First-principles data

ordered AlP<sub>0.25</sub>As<sub>0.375</sub>Sb<sub>0.375</sub> in P3m1, No. 156, uniaxially strained by +1.2% along [0001] by DFT-r2SCAN -> volume 24.8 Å³ per atom
kesterite Ag<sub>2</sub>ZnSnS<sub>4</sub> by DFT-r2SCAN -> volume 23.0 Å³ per atom
MgSnO2 in P4/nmm by revPBE+D3 -> volume 15.2 Å³ per atom
W2SSe2Te in P3m1, P3m1 order with 17% unlike pairs by SevenNet-l3i5+D3(BJ) (machine-learned potential) -> volume 20.4 Å³ per atom
CoCuSnBi in P3m1, No. 156 by PET-OMat-S (machine-learned potential) -> volume 19.2 Å³ per atom
PdAu in R-3m by DFT-PBE -> volume 16.7 Å³ per atom
BaPbZr<sub>2</sub>O<sub>6</sub> in Pmm2, No. 25 by DFT-PBEsol -> volume 14.6 Å³ per atom
NiCo<sub>3</sub>Si<sub>8</sub> in R-3m, No. 166, under an applied pressure of 4 GPa by GFN1-xTB (tight binding) -> volume 13.6 Å³ per atom
NaAlTe<sub>2</sub> in I4/mcm, No. 140, uniaxially strained by +3% along [100] by DFT-PBEsol -> volume 28.0 Å³ per atom
Pb2HfNbO6 in P4/mmm, No. 123 by r²SCAN+rVV10 -> volume 13.6 Å³ per atom
AgNi<sub>2</sub>Al in P3m1, No. 156 by MACE-MPA-0 (machine-learned potential) -> volume 13.7 Å³ per atom
GaAlAs2 in Cm by MACE-MPA-0 (machine-learned potential) -> volume 23.6 Å³ per atom
PbO in Pmn21, +0.8% biaxial strain in the (010) plane by rev-vdW-DF2 -> volume 19.3 Å³ per atom [experimental value: unstrained PbO (P4/nmm): volume 19.68 Å³/atom (77 K, diffraction)]
Sr2TiHfO6 in P4/mmm by DFT-PBE -> volume 13.3 Å³ per atom
alpha-MoTe<sub>2</sub>, uniaxially strained by +2.4% along [1-100] by DFT (LDA) -> volume 24.4 Å³ per atom [experimental value: unstrained MoTe2 (P63/mmc): volume 24.96 Å³/atom (diffraction)]
cubic perovskite CaTiO<sub>3</sub>, under an applied pressure of 8 GPa by PBEsol+U -> volume 11.2 Å³ per atom [experimental value: CaTiO3 (Pnma) at ambient pressure: volume 11.18 Å³/atom (298 K, diffraction)]